Simulation summary

| Crystal | Space group | System | Method | Remark | Result | experimental value |
|---|---|---|---|---|---|---|
| GaAl4As5 | Cm | -3% uniaxial strain along [001] | DFT-r2SCAN | - | longest As bond length in the first coordination shell 2.455 angstrom; strain averaged over the two transverse directions 0.615 % | - |
| aluminum trihydride | R-3c | - | DFT-PBEsol | - | CBM effective mass 0.32 m0 | - |
| In3P2Sb | I-4m2 | -0.5% biaxial strain in the (110) plane | WC | - | lowest zone-centre optic mode frequency (negative when imaginary) 37.29 1/cm | - |
| lithium lead triiodide | Pm-3m | - | DFT-PBE | - | lowest zone-centre optic mode frequency (negative when imaginary) -145.1 1/cm; refractive index difference n_e − n_o 0.000 | - |
| BCoFe | Ima2 | +1.6% biaxial strain in the (001) plane | DFT-PBEsol | - | average volume per atom 9 A^3/atom | - |
| Sn2CdZnO4 | Pm | - | MACE-MPA-0 (machine-learned potential) | - | lowest zone-centre optic mode frequency (negative when imaginary) 49.09 1/cm | - |
| SnSi5Ge6 | Pm | +1.6% uniaxial strain along [100], other dimensions held | DFT (LDA) | doubtful: the gap is so narrow that the bands may be inverted | CBM effective mass 0.14 m0 | - |
| alpha-AlC2Ti3 | - | - | LAK | doubtful: it includes the strain energy of another functional's geometry | E_f -0.8 eV per atom | - |
| manganese monotelluride | Fm-3m | - | SevenNet-l3i5 (machine-learned potential) | not the ground state; without LO-TO splitting | maximum zone-center phonon frequency (no LO-TO splitting) 131 1/cm | MnTe (F-43m): highest zone-centre phonon = 190 cm⁻¹ (film, 17 K, Raman scattering) |
| C2CdSnZr4 | P-6m2 | - | DFT-PBE | - | average volume per atom 18 A^3/atom | - |
| Ag7In3 | P3m1 | -2.25% biaxial strain in the (0001) plane | PBE+D3(BJ) | - | lattice constant a 2.924 angstrom; cell parameter along the c axis 25.13 angstrom; mass per unit volume 9.816 g cm⁻³; nearest-neighbor distance averaged over all atoms 2.902 angstrom; shortest center-to-vertex distance in the In coordination polyhedron 2.924 angstrom; longest In bond length in the first coordination shell 3.079 angstrom | - |
| Os4GeSi3 | R3 | +3% biaxial strain in the (11-20) plane, other dimensions held | mBJ | doubtful | directional harmonic mean hole mass ⟨1/m_h*⟩⁻¹ 0.711 m0 | - |
| C3Ge4Hf3Si4 | R3m | - | SevenNet-0 (machine-learned potential) | doubtful: it includes the strain energy of another functional's geometry | E_f 0.1 eV per atom | - |
| VCoSi | Amm2 | +3% biaxial strain in the (001) plane | DFT-PBEsol | - | lattice constant a 7.481 angstrom; unit cell dimension b 4.850 angstrom; cell parameter along the c axis 7.861 angstrom; mass per unit volume 6.425 g cm⁻³; nearest-neighbor distance averaged over all atoms 2.395 angstrom; shortest center-to-vertex distance in the Co coordination polyhedron 2.248 angstrom | - |
| omega-Nb | P6/mmm | - | DFT-PBEsol | - | average volume per atom 18 A^3/atom | Nb (Im-3m): volume = 18.07 Å³/atom (diffraction) |
| Mo2NbSe8W | P3m1 | -3% biaxial strain in the (0001) plane | r2SCAN+rVV10 | - | density of states within about 0.4 eV of the Fermi energy 0.237 states/eV per atom | - |
| CoO2Sn | Pmmm | - | LDA (VWN) | - | max. atomic spin moment m_s 2.141 μ_B | - |
| TiWCu6 | Pmm2 | - | PET-OMAD-S (machine-learned potential) | - | E_f 0.1 eV per atom | - |
| ordered InP0.25As0.75 | R3m | - | DFT-HSE06 | - | calculated E_g 0.6 eV | - |
| α-caustic soda | - | +4.5% biaxial strain in the (001) plane, other dimensions held | GW (G₀W₀@PBE) | - | calculated lowest direct bandgap 5.560 eV | - |
| HfS8W3 | P-6m2 | - | GFN1-xTB (tight binding) | - | second-order elastic constant C33 76.86 GPa; second-order elastic constant C44 10.12 GPa | - |
| ordered GaTe0.5Se0.5 | R3m | -2.4% biaxial strain in the (0001) plane | HSE06@PBE | - | calculated lowest direct bandgap 1.609 eV | GaTe0.5Se0.5 (alloy, monoclinic, C2/m): band gap = 1.8 eV (nanostructure, photoluminescence) |
| AsIn10P8Sb | Pm | - | DFT (LDA) | doubtful: it includes the strain energy of another functional's geometry | E_f -0.2 eV per atom | - |
| 4H-carborundum | P6_3mc | started as P63mc | PET-OMat-S (machine-learned potential) | - | bulk modulus B 213 GPa | bulk modulus = 220 GPa (4H, 300 K) |
| Ga2InN5Sc2 | R3m | - | LAK | doubtful: it includes the strain energy of another functional's geometry | E_f -0.9 eV per atom | - |
| Al2BaHfO6 | R32 | - | RPBE | - | calculated E_g 3.3 eV | - |
| HfSi4TaTi2 | Pmmm | - | PW91 | - | density of states within about 0.2 eV of the Fermi energy 0.557 states/eV per atom | - |
| KLaO6Zr2 | I-42m | +2.4% biaxial strain in the (001) plane | r2SCAN+rVV10 | - | directional harmonic mean hole mass ⟨1/m_h*⟩⁻¹ 1.388 m0 | - |
| PdRuSi2 | Pmn2_1 | - | DFT-PBE | - | E_f -0.6 eV per atom | - |
| AlCu2InO4 | P2/m | - | DFT-HSE06 | - | calculated E_g 2.5 eV | - |
| MgPbSSe | R3m | -0.8% biaxial strain in the (11-20) plane | HSE06@PBE | - | calculated E_g 1.3 eV | - |
| sodium cobalt oxide | Pmmn | - | WC+U | - | magnetic moment 0.9 μB per atom | - |